compound & symmetry & case & experiment & method & remark & result \\
\hline
TiPb2NbO6 & No. 25 & - & - & DFT (PBEsol) & - & atomic volume 12.7 A^3/atom \\
SnPbS4 & No. 156 & - & - & r2SCAN+D3(BJ) & - & electron effective mass m* 0.41 m₀ \\
ordered In0.75Ga0.25As & No. 215 & at the lattice parameters of In3GaP4 & unstrained In0.75Ga0.25As (alloy, F-43m): band gap = 0.57 eV (13 K, photoluminescence) & HSE06 hybrid DFT & - & computed direct gap Eg,dir 1.346 eV \\
NaBiH6 & No. 148 & -0.75% (0001) biaxial strain & - & MACE-MPA-0 (machine-learned potential) & - & atomic volume 14.4 A^3/atom \\
YSc2In2N5 & Imm2 & -1% biaxial strain in the (001) plane & - & r2SCAN meta-GGA & - & strain energy 3.252 meV per atom; mean in-plane stress (negative in compression) -4.199 GPa \\
ReRu & R-3m & - & - & optB86b-vdW & doubtful: it includes the strain energy of another functional's geometry & formation energy from the elements 0.06 eV per atom \\
ordered Ge0.125Si0.875 & No. 160 & +2% (0001) biaxial strain & - & GFN1-xTB (tight binding) & - & atomic volume 22.9 A^3/atom \\
Si6GeSn5 & No. 156 & -3% (0001) biaxial strain & - & PET-OMat-S+D3(BJ) (machine-learned potential) & - & strain energy 19.20 meV per atom; mean in-plane stress (negative in compression) -4.161 GPa \\
cubic GaSb & - & - & bulk modulus = 57 GPa & DFT (PBE) & - & compression modulus 46 GPa \\
Cu2CdO4 & No. 160 & - & - & SevenNet-0 (machine-learned potential) & without LO-TO splitting & maximum zone-center phonon frequency (no LO-TO splitting) 555 1/cm \\
PbGeCTe & - & 2D form, biaxially strained in plane by -1% & - & DFT-LDA & - & strain energy 3.972 meV per atom; average in-plane stress σ2D (+ tensile, − compressive) -2.805 N/m \\
Pb8S2Se3Te3 & Pmm2 & -1% uniaxial strain along [001] & - & DFT (PBE) & - & atomic volume 31.7 A^3/atom \\